formula; symmetry; system; measured; functional; remark; result
In4Ga4As4Bi3Sb; R3m, No. 160; -; -; HSEsol; -; calculated band gap 0.00 eV
Ni3Sn; P63/mmc; (0001) surface, 6.3 Å film; -; RPBE; -; WF 4.53 eV
KAlF4; I-4m2, No. 119; (100) slab, 14.6-Å-thick slab; -; PBE; -; calculated band gap 6.17 eV
HfSSe; P2/m, No. 10; Zr-on-Hf substitution (Zr_Hf) (next to 4 S and 2 Se), -3% biaxial strain in the (100) plane ({0001} of the parent hexagonal lattice), 1 in 8 substituted; -; PBE+D3(BJ); -; "a-axis lattice constant 6.017 angstrom; cell length b 3.548 angstrom; lattice parameter c 6.130 angstrom; average distance from the dopant site to its 6 nearest neighbors 2.578 angstrom; atomic volume change ΔΩ/Ω_0 -0.039 %"
CsAlO2; Fd-3m; -; -; PBE; -; ΔH_f -2.52 eV atom⁻¹
Pb3SSe2; Immm, No. 71; -; -; LDA; doubtful: it includes the strain energy of another functional's geometry; ΔH_f -0.55 eV atom⁻¹
rock-salt YAs; Fm-3m, No. 225; (001) slab, 8.7-Å-thick slab; -; PBE; -; "average distance from each atom to its closest neighbor 2.862 angstrom; slab thickness between the outermost nuclei 5.940 angstrom; minimum interatomic distance 2.811 angstrom"
InGaN2; Pmn21, No. 31; S-on-N substitution (S_N) (next to 3 Ga and 1 In), 25% S-doped; -; PBE; -; "a-axis lattice constant 3.556 angstrom; cell length b 6.207 angstrom; lattice parameter c 5.965 angstrom; average distance from the dopant site to its 4 nearest neighbors 2.465 angstrom; atomic volume change ΔΩ/Ω_0 19.29 %"
Ga2TeSe; R3m, No. 160; 2D slab, 1L; -; rSCAN; doubtful: it includes the strain energy of another functional's geometry; ΔH_f -0.54 eV atom⁻¹
PtNiSi2; Pmc21; (010) surface, 11.6 Å film; -; PBEsol; -; WF 4.77 eV
PtNi2; Immm, No. 71; (100) slab, 5.3-Å-thick slab; -; PBEsol; -; magnetic moment per atom 0.66 μB per atom
Li2CdPd; Fm-3m, No. 225; neutral missing Pd atom (v_Pd), cell size N_atoms = 32; -; r²SCAN; -; "mean outward NN displacement Δr around the defect -0.040 angstrom; maximum displacement of a host atom from its unrelaxed position 0.135 angstrom"
In2AlGaO6; R3, No. 146; -; -; PBEsol; -; ΔH_f -2.05 eV atom⁻¹
TiAu4; I4/m; Ta substituting for Ti, 25% Ta; -; LDA; doubtful; DOS within ~0.4 eV of E_F 0.558 states/eV per atom
Ge3Si3N8; Pm, No. 6; -; -; PBEsol; -; average volume per atom 11.4 Å3/atom
GaAlAs2; P3m1, No. 156; neutral As on the Ga site (As_Ga) (site 1 of 3), cell size N_atoms = 48; -; PBE; doubtful; total spin moment per cell 0.009 Bohr magnetons
InSe; R3m, No. 160; 2D slab, N = 3 layers; InSe (layered, R3m): electron affinity 4.45 eV (few layers); rev-vdW-DF2; -; electron affinity 4.88 eV
NbMoAl10; R-3, No. 148; -; -; PBE; -; "a-axis lattice constant 4.997 angstrom; lattice parameter c 26.50 angstrom"
bct Sn; I4/mmm, No. 139; In substitutional (In_Sn), 1 out of 32; -; PBEsol; -; DOS within ~0.4 eV of E_F 0.550 states/eV per atom
GeSSe; P3m1; -; -; LDA; -; "arithmetic mean of the Voigt and Reuss shear moduli 18.92 GPa; Young's modulus (Voigt–Reuss–Hill average) 49.27 GPa; stiffness matrix element C11 116.4 GPa; stiffness matrix element C12 51.29 GPa; stiffness matrix element C13 23.85 GPa; stiffness matrix element C33 32.65 GPa"
MgCdZn2S4; P3m1, No. 156; (11-20) slab, 9.8-Å-thick slab; -; HSE06@PBE; -; calculated band gap 3.36 eV
Y2ScInN4; R3m; -; -; PBEsol; -; "stiffness matrix element C33 341.5 GPa; stiffness matrix element C44 97.18 GPa"
In; -; thin (111)-oriented layer, with a thickness of about 9 Å; -; r²SCAN; doubtful; density of states at the Fermi level 0.321 states/eV per atom
WMoSe4; -; neutral missing Mo atom (v_Mo) in a sheet, 36-site supercell, all Δμ = 0 relative to the elemental phases; -; RPBE; doubtful: it includes the strain energy of another functional's geometry; formation energy 5.56 eV